DFT results

| formula | space group | system | expt. | functional | remark | volume [Å³/atom] |
|---|---|---|---|---|---|---|
| Hf2Pd3Ag | P4mm | - | - | SevenNet-0 (machine-learned potential) | - | 17.6 |
| Pt₃SeS₃Te₂ | #156 | -2.4% isotropic strain within the (0001) plane | - | r2SCAN+D3(BJ) | - | 20.6 |
| KSe₈ | #119 | - | - | MS-B86bl | - | 43.1 |
| TiNb₂Ru₃ | #123 | - | - | HSE12s | - | 15.0 |
| La₄Se₃O₄ | #38 | -0.8% isotropic strain within the (010) plane | unstrained La4Se3O4 (Amm2): volume = 21.19 Å³/atom (diffraction) | AM05 | - | 20.3 |
| pyrochlore lutetium titanate | - | +1% isotropic strain within the (001) plane | - | DFT (PBEsol) | - | 11.4 |
| SnGeSi₆ | #38 | - | - | r2SCAN meta-GGA | - | 22.0 |
| In2Ga2AsSb3 | Pm | - | - | MS2 | - | 29.8 |
| CaSnCl₄ | #12 | - | - | DFT-LDA | - | 26.3 |
| Ca₂SeTe | #166 | - | - | MACE-MPA-0 (machine-learned potential) | - | 29.6 |
| MnOsAl | #129 | -1% uniaxial deformation along [100] | - | HSE06 hybrid DFT | - | 12.4 |
| Mg₆Ga₃Si₂Ge | #5 | -2.4% isotropic strain within the (001) plane | - | DFT (PBEsol) | - | 18.7 |
| Cd₄SSe₃ | #31 | under an applied pressure of 3 GPa | - | HSE06 hybrid DFT | - | 26.7 |
| Lu₂PdAg | #123 | - | - | vdW-DF2 | - | 23.1 |
| ScGaN2 | R-3m | +0.8% uniaxial strain along [11-20] | - | optB86b-vdW | - | 10.5 |
| NaCd2InSe4 | I-42m | - | - | HSE06 hybrid DFT | - | 29.8 |
| Pd2PtSn | P4/mmm | - | - | HSE06 hybrid DFT | - | 16.0 |
| stannite-type Cu₂ZnGeTe₄ | - | - | - | r2SCAN meta-GGA | - | 27.2 |
| NaTlSe₂S | #8 | - | - | HSEsol | - | 27.2 |
| Cd₆ZnTe₇ | #160 | - | - | DFT (PBEsol) | - | 33.3 |
| TiCu₃ | #123 | - | - | TM | doubtful | 12.9 |
| TiGe | P4/mmm | - | - | PET-MAD-S 1.6 (machine-learned potential) | - | 15.6 |
| 6H hexagonal perovskite Ba₃SrTa₂O₉ | - | - | volume = 16.35 Å³/atom (diffraction) | SevenNet-0 (machine-learned potential) | - | 17.0 |
| KCu₂NbS₄ | #40 | - | - | r2SCAN meta-GGA | - | 23.6 |
| MgTe | Fm-3m | - | MgTe (P63mc): volume = 32.42 Å³/atom (diffraction) | DFT (PBEsol) | - | 25.8 |
| Mg₂LaNbO₆ | #87 | - | - | r2SCAN meta-GGA | - | 13.8 |
| SbSO₃F | #11 | - | - | r2SCANh+SOC | - | 16.7 |
| MgBe4S2Se3 | R3m | - | - | DFT (PBEsol) | - | 17.4 |
| Mg₃Ga | #139 | - | - | DFT (PBEsol) | - | 20.3 |
| TiNi₂ | #63 | -1% uniaxial deformation along [010] | - | r2SCAN+rVV10 | - | 12.0 |
| Ca₂ScWO₆ | #12 | - | - | r2SCAN meta-GGA | - | 12.1 |
| indium(III) sulfide | #12 | +3% isotropic strain within the (001) plane | unstrained In2S3 (R-3c): volume = 21.83 Å³/atom (diffraction) | r2SCAN meta-GGA | - | 24.3 |